[hybrid DFT (HSE06)] BaNb2O6 in Pmma: volume = 14 Å³ per atom; vs lab value: BaNb2O6 (P21/c): volume 13.86 Å³/atom (diffraction)
[r²SCAN+rVV10] monoclinic Tb2PdGe2 in C2/m, No. 12: volume = 21 Å³ per atom
[DFT (r2SCAN)] zincblende magnesium telluride: volume = 34 Å³ per atom; vs lab value: MgTe (P63mc): volume 33.00 Å³/atom (diffraction)
[DFT (r2SCAN)] Ba3Hf2O7 in I4/mmm, no spin: volume = 16 Å³ per atom
[hybrid DFT (HSE06)] Cs24Cr7NbO28 in P1: volume = 24 Å³ per atom
[DFT (r2SCAN)] cubic Co4Al3Ge in Im-3m, No. 229: volume = 11 Å³ per atom
[DFT (r2SCAN)] tetragonal BaCu6P2 in P4/mmm, No. 123: volume = 16 Å³ per atom
[DFT (r2SCAN)] cubic NiGaSn in F-43m, No. 216: volume = 17 Å³ per atom
[DFT (r2SCAN)] tetragonal Cu24NiSn4W3S32 in I-42m, No. 121: volume = 19 Å³ per atom
[r²SCAN+rVV10] rhombohedral Sc4GeSe3 in R-3m, No. 166: volume = 20 Å³ per atom
[DFT (r2SCAN)] cubic Bi3ScO6 in Ia-3, No. 206: volume = 16 Å³ per atom
[DFT (r2SCAN)] orthorhombic Sr2LaTa3O11 in Imm2, No. 44: volume = 14 Å³ per atom; vs lab value: Sr2LaTa3O11 (Immm): volume 13.71 Å³/atom (diffraction)
[r²SCAN+rVV10] NaAsF6 in Fm-3m: volume = 16 Å³ per atom
[DFT (r2SCAN)] rhombohedral Y4CN in R-3m, No. 166: volume = 22 Å³ per atom
[hybrid DFT (HSE06)] inverse spinel zinc orthostannate in Imma, No. 74: volume = 12 Å³ per atom
[r²SCAN+rVV10] tetragonal Sr4Nb3O10 in I4/mmm, No. 139: volume = 14 Å³ per atom
[DFT (r2SCAN)] orthorhombic HfAu3 in Pmmn, No. 59: volume = 18 Å³ per atom
[DFT (r2SCAN)] orthorhombic Ca3TaN3 in Cmcm, No. 63: volume = 17 Å³ per atom
[DFT (r2SCAN)] HfMo2 in P63/mmc: volume = 18 Å³ per atom; vs lab value: HfMo2 (Fd-3m): volume 17.97 Å³/atom (diffraction)
[r²SCAN+rVV10] tetragonal SrLaBi in I4/mmm, No. 139: volume = 36 Å³ per atom
[r²SCAN+rVV10] monoclinic HgRu15C64O64 in C2/m, No. 12: volume = 16 Å³ per atom
[DFT (r2SCAN)] hexagonal TlSc4S3 in P63/mmc, No. 194: volume = 19 Å³ per atom
[DFT (r2SCAN)] tetragonal MnNi4Zn3 in P4/mmm, No. 123: volume = 12 Å³ per atom
[DFT (r2SCAN)] orthorhombic Y2MgRh2 in Immm, No. 71: volume = 21 Å³ per atom